{"formula": "monoclinic RbBiGeS4", "sg": "P2_1/c", "xc": "revTPSS", "computed electronic band gap [eV]": 1.93, "expt.": "RbBiGeS4 (monoclinic): band gap = 2.23 eV"}
{"formula": "monoclinic Pb3BiV3O12", "sg": "Cc", "xc": "r²SCAN", "computed electronic band gap [eV]": 2.84}
{"formula": "monoclinic KSb5S8", "sg": "Pc", "case": "on the r2SCAN+rVV10 structure", "xc": "PBE0", "computed electronic band gap [eV]": 2.84, "expt.": "optical gap = 1.82 eV (crystalline)"}
{"formula": "tetragonal CsAuBr3 perovskite", "sg": "I4/mmm", "case": "on the r2SCAN+rVV10 structure", "xc": "DD-r2SCANH", "remark": "without spin–orbit coupling, which may invert its bands", "computed electronic band gap [eV]": 0.68, "expt.": "band gap = 1.6 eV (optical measurement)"}
{"formula": "magnesium oxide", "case": "on the r2SCAN structure", "xc": "an optimally tuned hybrid", "computed electronic band gap [eV]": 8.20, "expt.": "band gap = 7.7 eV (direct, optical)"}
{"formula": "orthorhombic K4Nb2S11", "sg": "Pca2_1", "xc": "HSE06+D3", "computed electronic band gap [eV]": 2.26}
{"formula": "trigonal Sr5Nb4O15", "sg": "P-3c1", "xc": "r2SCAN+rVV10", "computed electronic band gap [eV]": 3.42, "expt.": "band gap = 4.04 eV (powder, diffuse reflectance onset)"}
{"formula": "powellite (calcium molybdate)", "xc": "HSE06+D3", "computed electronic band gap [eV]": 5.04, "expt.": "band gap = 3.87 eV (powder, optical band gap)"}
{"formula": "olivine-type beryllium aluminate", "xc": "RPBE", "computed electronic band gap [eV]": 5.96, "expt.": "band gap = 9.0 eV (single crystal, 300 K, estimate from VUV reflection and luminescence excitation spectra)"}
{"formula": "monoclinic manganese phosphorus trisulfide", "sg": "C2/m", "case": "on the r2SCAN+rVV10 structure", "xc": "HSE", "computed electronic band gap [eV]": 2.94, "expt.": "optical gap = 3.0 eV (monoclinic)"}
{"formula": "defect stannite HgIn2Te4", "xc": "r2SCAN+D3", "computed electronic band gap [eV]": 0.90, "expt.": "band gap = 0.9 eV (defect stannite, single crystal, 300 K, direct, E perpendicular to c, electroreflectance)"}
{"formula": "olivine-type cadmium orthogermanate", "xc": "rev-vdW-DF2", "computed electronic band gap [eV]": 1.09, "expt.": "band gap = 3.15 eV (indirect)"}